SevenNet-l3i5 (machine-learned potential) run on B1 AlN, uniaxial [111] strain of +1% (remark: without LO-TO splitting) finished: highest optical phonon frequency at Γ = 374 cm-1; vs experimental value: AlN (F-43m): highest zone-centre phonon 646 cm⁻¹ (film, infrared spectroscopic ellipsometry)
AM05 run on Co1 Cu7 In4 in P-3m1 finished: heat of formation = 0.06 eV/atom
PBE0 run on Au1 I2 K5 O2 in Pbam finished: calculated electronic band gap = 4.21 eV
HSE06@PBE run on ferroelectric LiTaO3 finished: calculated electronic band gap = 5.65 eV; vs experimental value: band gap 4.8 eV
LDA run on Hf1 S3 Sr1 in P3m1 finished: heat of formation = -1.78 eV/atom
PET-OMAD-S (machine-learned potential) run on ordered Ba0.5Sr0.5TiO3 in P4/mmm finished: volume = 12.2 Å^3/atom
HSEsol run on ordered ZnSe0.5Te0.5 in Pmmm finished: calculated electronic band gap = 0.00 eV; vs experimental value: ZnSe0.5Te0.5 (alloy, F-43m): band gap 2.12 eV
PBE run on BiVAl2O6 in R3 (remark: doubtful: it includes the strain energy of another functional's geometry) finished: heat of formation = -2.15 eV/atom
rVV10 run on α-Ti2O3, uniaxial [0001] strain of +1.5% (remark: doubtful) finished: average DOS within approximately ±0.2 eV of the Fermi level = 0.487 states/eV per atom
PBE+D3(BJ) run on Zr2SSe3 in P3m1, on the lattice of Sn2SSe3 finished: bulk modulus = 31 GPa
LDA run on marcasite FeS2 in Pnnm finished: calculated electronic band gap = 0.86 eV
PBEsol run on ordered HgS0.5Se0.5 in R3m, with the lattice vectors of Cd2SSe finished: G_VRH = 13.40 GPa, isotropic Young's modulus in the Voigt–Reuss–Hill (VRH) scheme = 37.56 GPa, elastic stiffness constant C11 = 86.62 GPa, elastic stiffness constant C12 = 53.52 GPa, elastic stiffness constant C13 = 49.10 GPa, elastic stiffness constant C33 = 93.49 GPa
LDA run on C4 Nb2 Ta1 W1 in Pmm2 finished: calculated electronic band gap = 0.00 eV
RPBE run on L12 PdPt3 finished: average DOS within approximately ±0.2 eV of the Fermi level = 1.865 states/eV per atom, average vF = 2.967 10⁵ m/s
PBEsol run on In4S5Se in C2 finished: electron band mass = 0.07 m₀
PBEsol run on Nb1 O5 Ta1 in P2_1/m, 8 GPa finished: maximum distance from Nb to its first-shell neighbors = 2.168 angstrom, dilatation ΔV/V = -3.708 %